DFT results

## ordered W₀.₅Mo₀.₅O₃, atomically thin sheet, uniaxial Δa/a0 = +1%, with a the shortest lattice vector
rev-vdW-DF2 results
remark: doubtful
electron affinity χ: 7.3 eV

## VNbO₄ in Cmmm
PBE results
heat of formation: -2.5 eV/atom

## Hf₂NbO₆ in P3̄m1, under uniaxial strain of -3.6% in the [0001] direction
PBE results
energy relative to the unstrained structure: 7.447 meV/atom
uniaxial stress (+ tensile, − compressive): -5.814 GPa

## GaAl₂P₃ in I4̄m2, biaxially strained by -1% in the (100) plane
MACE-MPA-0 (machine-learned potential) results
volume: 21 Å³ per atom

## ordered Hf₀.₇₅Zr₀.₂₅Mo₂ in R3m, biaxially strained by +0.8% in the (0001) plane
PBEsol results
electronic density of states near the Fermi level (within about 0.4 eV): 0.597 states/eV per atom
energy relative to the unstrained structure: 2.083 meV/atom
average in-plane normal stress (+ tensile, − compressive): 2.356 GPa

## Y₃Ni₆Si₂ in Im3̄m, under uniaxial strain of +2.4% in the [111] direction
PBE results
remark: doubtful: the average over energy may be far from the value at the Fermi level itself, and can even change the other way
electronic density of states near the Fermi level (within about 0.4 eV): 0.771 states/eV per atom

## Fe₃Co₂ in I4/mmm, biaxially strained by +0.75% in the (001) plane
PBEsol results
(001) out-of-plane strain: -0.820 %

## w-BN in P6₃mc, under uniaxial strain of -1% in the [0001] direction
PBEsol results
remark: without LO-TO splitting
maximum zone-center phonon frequency (no LO-TO splitting): 1124 cm⁻¹
experimental value: unstrained BN (hexagonal, AA' stacking, P63/mmc): highest zone-centre phonon = 1367 cm⁻¹ (infrared spectroscopy)

## HfTi₂TaSi₄ in Pmmm
LAK results
electronic density of states near the Fermi level (within about 0.2 eV): 0.512 states/eV per atom

## L12 LuAl₃, in the LuGa₃ lattice
PBE results
remark: doubtful
electronic density of states near the Fermi level (within about 0.2 eV): 0.353 states/eV per atom

## ScTi₃O₄ in Cmmm
PBEsol results
volume: 10 Å³ per atom

## TlAlAs2 in P4/mmm, at 4.5 GPa
PET-MAD-S 1.6 (machine-learned potential) results
remark: without LO-TO splitting
maximum zone-center phonon frequency (no LO-TO splitting): 246 cm⁻¹

## Co₂ZrSnH₆ in Amm2
PET-OMat-S (machine-learned potential) results
modulus of rigidity (Hill average): 30.04 GPa
VRH-averaged elastic modulus E: 81.12 GPa

## ilmenite-type NaNbO₃ in R3̄
MACE-MPA-0 (machine-learned potential) results
elastic modulus C44: 23.17 GPa
VRH Poisson's ratio: 0.277
longitudinal sound velocity vl (polycrystalline): 5.358 km/s
transverse sound velocity vt of the polycrystalline aggregate: 2.974 km/s
θD from elastic constants: 414.0 K

## RuNb2N3 in I4/mmm
PBE results
density: 8.512 g/cm^3
⟨dNN⟩: 2.112 Å
lattice constant a: 3.122 Å
unit-cell edge length c: 13.17 Å
mean distance d_avg of the 6 nearest atoms from the Ru site: 2.210 Å

## ordered InCl₀.₇₅Br₀.₂₅ in P4/mmm
PET-MAD-S 1.6 (machine-learned potential) results
remark: without LO-TO splitting
maximum zone-center phonon frequency (no LO-TO splitting): 172 cm⁻¹